| Crystal | Symmetry | measured | Theory | Result |
|---|---|---|---|---|
| CaRuSb2Te6 | P2/m, No. 10 | - | r2SCAN | theoretical smallest valence-to-conduction band separation at the same k-point 0.52 eV |
| Ag2Se | C2/m, No. 12 | Ag2Se (P212121): band gap 0.08 eV (293 K); Ag2Se (α, orthorhombic, P212121): density 8.24 g/cm³ (X-ray) | HSE06 | theoretical smallest valence-to-conduction band separation at the same k-point 2.32 eV; ρ 5.86 g/cc; formation energy ΔEcp relative to the most competing phases 6 meV per atom |
| Y2(BF4)F5 | P21/m, No. 11 | - | HSE06 | theoretical smallest valence-to-conduction band separation at the same k-point 9.66 eV |
| Rb2TlInO4 | I-4, No. 82 | - | HSE06 | theoretical smallest valence-to-conduction band separation at the same k-point 2.34 eV; theoretical band gap including spin-orbit coupling 2.34 eV |
| InRuO4 | Pnc2, No. 30 | - | r2SCAN | theoretical smallest valence-to-conduction band separation at the same k-point 0.68 eV |
| ReBr2Cl2 | Fdd2 | - | HSE06 | theoretical smallest valence-to-conduction band separation at the same k-point 1.86 eV |
| HgVTe2 | P63/mmc | - | r2SCAN | theoretical smallest valence-to-conduction band separation at the same k-point 0.37 eV; theoretical band gap including spin-orbit coupling 0.18 eV |
| K2O | P63/mmc, No. 194 | - | HSE06 | theoretical smallest valence-to-conduction band separation at the same k-point 3.70 eV |
| perovskite YbFeO3 | - | optical gap 2.1 eV (orthorhombic) | HSE06 | theoretical smallest valence-to-conduction band separation at the same k-point 3.62 eV |
| orthorhombic CaGeO3 perovskite | - | - | r2SCAN | theoretical smallest valence-to-conduction band separation at the same k-point 2.96 eV |
| arsenolite (As4O6) | Fd-3m, No. 227 | band gap 4.0 eV (senarmontite type), density 3.86 g/cm³ (cubic) | HSE06+D3 | theoretical smallest valence-to-conduction band separation at the same k-point 5.49 eV; ρ 4.06 g/cc |
| NaCl-type CsH | - | band gap 4.4 eV (at zero pressure) | HSE06 | theoretical smallest valence-to-conduction band separation at the same k-point 3.22 eV |
| Zn2Ti2O5 | Pmn21, No. 31 | - | r2SCAN+U | theoretical smallest valence-to-conduction band separation at the same k-point 0.55 eV |
| CrRuO4 | I41md, No. 109 | - | HSE06 | theoretical smallest valence-to-conduction band separation at the same k-point 0.39 eV; ρ 5.99 g/cc |
| Mg3SnP2Se2 | Pnma, No. 62 | - | r2SCAN+rVV10 | theoretical smallest valence-to-conduction band separation at the same k-point 1.28 eV |
| CaI2 | Pbcn, No. 60 | - | HSE06 | theoretical smallest valence-to-conduction band separation at the same k-point 4.81 eV |
| ordered K0.5Na0.5RuO3 | P4/mmm, No. 123 | - | HSE06 | theoretical smallest valence-to-conduction band separation at the same k-point 1.48 eV |
| CaMgAsI | P-3m1, No. 164 | - | HSE06 | theoretical smallest valence-to-conduction band separation at the same k-point 3.17 eV; ρ 3.53 g/cc; formation energy ΔEcp relative to the most competing phases 7 meV per atom |
| Ti2GeO3 | Amm2 | - | r2SCAN+U | theoretical smallest valence-to-conduction band separation at the same k-point 0.15 eV |
| MgB2C2 | Pnnm, No. 58 | - | HSE06 | theoretical smallest valence-to-conduction band separation at the same k-point 2.61 eV |
| Mg3TiO5 | P3 | - | r2SCAN | theoretical smallest valence-to-conduction band separation at the same k-point 3.30 eV |
| Ag3VO4 | Pmn21 | - | r2SCAN | theoretical smallest valence-to-conduction band separation at the same k-point 1.11 eV |
| CsLiFeCrV2O9 | P21/m, No. 11 | - | HSE06 | theoretical smallest valence-to-conduction band separation at the same k-point 3.12 eV |
| ordered In0.5Al1.5S3 | P31, No. 144 | - | HSE06 | theoretical smallest valence-to-conduction band separation at the same k-point 3.24 eV |
| Sn2GeO6 | P42/mnm, No. 136 | - | r2SCAN+rVV10 | theoretical smallest valence-to-conduction band separation at the same k-point 1.88 eV |
| FeGaO3 | P63/mmc, No. 194 | FeGaO3 (rhombohedral, R3c): band gap 2.26 eV (film, nanostructure, UV-vis absorption) | r2SCAN+U | theoretical smallest valence-to-conduction band separation at the same k-point 2.04 eV |
| PdZrF8 | P21, No. 4 | - | r2SCAN+rVV10 | theoretical smallest valence-to-conduction band separation at the same k-point 2.00 eV |
| monoclinic WO2 | P21/c | - | r2SCAN+U | theoretical smallest valence-to-conduction band separation at the same k-point 1.41 eV |
| La2MoO6 | P-3c1, No. 165 | La2MoO6 (I-42m): band gap 3.65 eV (powder, absorption edge from reflection spectrum) | HSE06 | theoretical smallest valence-to-conduction band separation at the same k-point 3.61 eV; theoretical band gap including spin-orbit coupling 3.46 eV |
| MnFeF5 | Immm, No. 71 | - | r2SCAN+U | theoretical smallest valence-to-conduction band separation at the same k-point 2.17 eV |
| MgZr2O5 | P21/c, No. 14 | - | r2SCAN+rVV10 | theoretical smallest valence-to-conduction band separation at the same k-point 3.48 eV |
| KBi2CuS4 | Cmc21, No. 36 | - | r2SCANh | theoretical smallest valence-to-conduction band separation at the same k-point 1.50 eV; ρ 5.40 g/cc; formation energy ΔEcp relative to the most competing phases 0 meV per atom |